{"formula": "SrSnGeO5", "sg": "C2/c", "xc": "RS-DDH+SOC", "theoretical largest gap near EF [eV]": 5.433, "theoretical E_gap (HOMO-LUMO) [eV]": 5.433}
{"formula": "Ge₃S₂Se₂Sn", "sg": "Cm, monoclinic", "xc": "rVV10", "theoretical largest gap near EF [eV]": 0.936, "theoretical E_gap (HOMO-LUMO) [eV]": 0.936}
{"formula": "moissanite-6H (silicon carbide)", "case": "Ni dopant on a Si site (site 3 of 3), 1 in 24", "lab value": "undoped SiC (6H, P63mc): band gap 3.0 eV (298 K)", "xc": "LDA", "remark": "doubtful: the moment doesn't fit the electron count, so bands are partly filled on this k-mesh", "theoretical largest gap near EF [eV]": 0.553, "theoretical E_gap (HOMO-LUMO) [eV]": 0.000}
{"formula": "Cu₂MoSe₄", "sg": "I-42m, tetragonal", "case": "neutral Mo vacancy, 35-atom cell", "xc": "rVV10", "theoretical largest gap near EF [eV]": 0.450, "theoretical E_gap (HOMO-LUMO) [eV]": 0.000}
{"formula": "Cl₆LiNa₂Sc", "sg": "R3, rhombohedral", "case": "neutral Sc on the Na site (site 2 of 2), 40-atom cell", "xc": "PBEsol", "theoretical largest gap near EF [eV]": 3.486, "theoretical E_gap (HOMO-LUMO) [eV]": 0.000}
{"formula": "Al₃Ga₃N₇Sc", "sg": "Cm, monoclinic", "case": "neutral N vacancy (site 5 of 7), 42-atom cell", "xc": "DD-RSH-CAM", "remark": "doubtful", "theoretical largest gap near EF [eV]": 1.721}
{"formula": "δ-strontium metasilicate", "case": "K dopant on a Sr site (site 3 of 3), 1 in 6", "xc": "DD-r2SCANH", "theoretical largest gap near EF [eV]": 5.429, "total spin magnetic moment of the cell [μB]": 1, "largest single-site spin moment (m_max) [μB]": 0.647}
{"formula": "Cl₆Cs₂TiTl", "sg": "R-3, rhombohedral", "xc": "HSE06", "remark": "doubtful", "theoretical largest gap near EF [eV]": 2.714}
{"formula": "mercury telluride (HgTe)", "sg": "P3₂21, trigonal", "case": "As dopant on a Hg site, 1 in 12", "lab value": "undoped HgTe (F-43m): band gap 0 eV (a semimetal, at an unstated temperature)", "xc": "HSE06", "theoretical largest gap near EF [eV]": 0.323, "theoretical E_gap (HOMO-LUMO) [eV]": 0.000}
{"formula": "MgCd3Te4", "sg": "P-43m", "xc": "DD-r2SCANH", "theoretical largest gap near EF [eV]": 2.362, "theoretical E_gap (HOMO-LUMO) [eV]": 2.362}
{"formula": "AsS₂Sb₂", "sg": "C2/m, monoclinic", "case": "Mn dopant on a Sb site (3-fold site), 1 in 12", "xc": "r2SCAN+rVV10", "theoretical largest gap near EF [eV]": 0.215, "theoretical E_gap (HOMO-LUMO) [eV]": 0.215}
{"formula": "AsFO", "sg": "P2₁/c, monoclinic", "case": "Mg dopant on an As site, 1 in 8", "xc": "r2SCAN", "theoretical largest gap near EF [eV]": 2.686, "theoretical E_gap (HOMO-LUMO) [eV]": 1.273}
{"formula": "GeK₃Se₃", "sg": "C2/m, monoclinic", "case": "neutral Se vacancy (7-fold site), 28-atom cell", "xc": "PBEsol", "theoretical largest gap near EF [eV]": 1.381, "theoretical E_gap (HOMO-LUMO) [eV]": 1.381}
{"formula": "GaO₈V₃", "sg": "Cm, monoclinic", "xc": "MS-B86bl", "theoretical largest gap near EF [eV]": 1.015, "theoretical E_gap (HOMO-LUMO) [eV]": 0.000}
{"formula": "K₂PdS₂", "sg": "Immm, orthorhombic", "xc": "HSE06", "theoretical largest gap near EF [eV]": 2.239, "theoretical E_gap (HOMO-LUMO) [eV]": 2.239}
{"formula": "HgS₄Te₄Zn₇", "sg": "P3m1, trigonal", "case": "P dopant on a Te site (site 4 of 4), 1 in 12", "xc": "HSE06", "theoretical largest gap near EF [eV]": 0.443, "theoretical E_gap (HOMO-LUMO) [eV]": 0.000}
{"formula": "R-niobium pentoxide", "sg": "C2/m, monoclinic", "case": "Si dopant on an O site (next to 2 Nb), 1 in 30", "lab value": "undoped Nb2O5 (phase not stated): band gap 3.4 eV (approximate)", "xc": "r2SCAN", "theoretical largest gap near EF [eV]": 1.989, "theoretical E_gap (HOMO-LUMO) [eV]": 0.193}
{"formula": "O₆Ra₂TaTl", "sg": "Fm-3m, cubic", "case": "Zn dopant on a Tl site, 1 in 4", "xc": "HSE06", "theoretical largest gap near EF [eV]": 3.250, "theoretical E_gap (HOMO-LUMO) [eV]": 0.000, "total spin magnetic moment of the cell [μB]": 1, "largest single-site spin moment (m_max) [μB]": 0.090}
{"formula": "Sr2ScTaO6", "sg": "C2/m", "case": "Re substituting for Ta, 1 in 4", "xc": "mTASK", "theoretical largest gap near EF [eV]": 2.132, "theoretical E_gap (HOMO-LUMO) [eV]": 0.321}
{"formula": "PbCd5S6", "sg": "Pm", "xc": "RS-DDH", "theoretical largest gap near EF [eV]": 2.351, "theoretical E_gap (HOMO-LUMO) [eV]": 2.351}
{"formula": "HfTi2SiC4", "sg": "P3m1", "xc": "LAK", "theoretical largest gap near EF [eV]": 1.123, "theoretical E_gap (HOMO-LUMO) [eV]": 1.123}
{"formula": "Na₂O₄Rb₂Th", "sg": "C2/m, monoclinic", "case": "Ca dopant on a Na site, 1 in 6", "xc": "HSE06", "theoretical largest gap near EF [eV]": 2.820, "theoretical E_gap (HOMO-LUMO) [eV]": 0.000}
{"formula": "Ge₂Si₇Sn₃", "sg": "P3m1, trigonal", "case": "Pb dopant on a Sn site (site 3 of 3), 1 in 9", "xc": "HSE06", "theoretical largest gap near EF [eV]": 0.620, "theoretical E_gap (HOMO-LUMO) [eV]": 0.620}
{"formula": "Ga₄In₃N₈Sc", "sg": "Pm, monoclinic", "case": "Hg dopant on an In site (site 2 of 3), 1 in 6", "xc": "PBEsol", "theoretical largest gap near EF [eV]": 0.470, "theoretical E_gap (HOMO-LUMO) [eV]": 0.000}